Calculated properties

We ran optPBE-vdW on PdGeS4 [No. 10] (at 4 GPa) (remark: without LO-TO splitting) and found that its maximum zone-center phonon frequency (no LO-TO splitting) is 347 cm-1.

When InSbV2O8 [P2] (on the lattice of BiSbV2O8) is calculated with HSE06 hybrid DFT (remark: without LO-TO splitting), the maximum zone-center phonon frequency (no LO-TO splitting) is 954 cm-1.

We ran DFT (PBEsol) on the calcium mercury chloride CaHgCl2 [No. 166] (remark: without LO-TO splitting) and found that its maximum zone-center phonon frequency (no LO-TO splitting) is 268 cm-1.

In experiments on GaTe (C2/m), the highest zone-centre phonon is 284 cm⁻¹ (Raman scattering). We ran PET-MAD-S 1.6 (machine-learned potential) on rock-salt GaTe (remark: without LO-TO splitting) and found that its maximum zone-center phonon frequency (no LO-TO splitting) is 66 cm-1.

We ran DFT (PBEsol) on PNbO4 [No. 88] (remark: without LO-TO splitting) and found that its maximum zone-center phonon frequency (no LO-TO splitting) is 906 cm-1.

When the titanium selenide TiSe2 [No. 227] (on the lattice of TiS2) is calculated with HSE06 hybrid DFT (remark: without LO-TO splitting), the maximum zone-center phonon frequency (no LO-TO splitting) is 356 cm-1.

We ran r2SCAN meta-GGA on Al4NPSbAs [No. 82] (remark: without LO-TO splitting) and found that its maximum zone-center phonon frequency (no LO-TO splitting) is 588 cm-1.

When ordered In0.5Ga2.5BSb4 [No. 160] is calculated with MACE-MPA-0 (machine-learned potential) (remark: without LO-TO splitting), the maximum zone-center phonon frequency (no LO-TO splitting) is 474 cm-1.

We ran DFT (PBEsol) on MnFeZn4 intermetallic [No. 123] (remark: without LO-TO splitting) and found that its maximum zone-center phonon frequency (no LO-TO splitting) is 253 cm-1.

Experiment gives MgS (Fm-3m) a highest zone-centre phonon of 240 cm⁻¹ (infrared spectroscopy). We ran DFT (PBEsol) on B1 MgS (remark: without LO-TO splitting) and found that its maximum zone-center phonon frequency (no LO-TO splitting) is 244 cm-1.

We ran MACE-MPA-0 (machine-learned potential) on the iridium aluminum germanide Ir5Al4Ge [No. 123] (-1% uniaxial strain along [110]) (remark: without LO-TO splitting) and found that its maximum zone-center phonon frequency (no LO-TO splitting) is 396 cm-1.

We ran DFT (PBEsol) on Ti4TaW3Al2 intermetallic [No. 99] (remark: without LO-TO splitting) and found that its maximum zone-center phonon frequency (no LO-TO splitting) is 320 cm-1.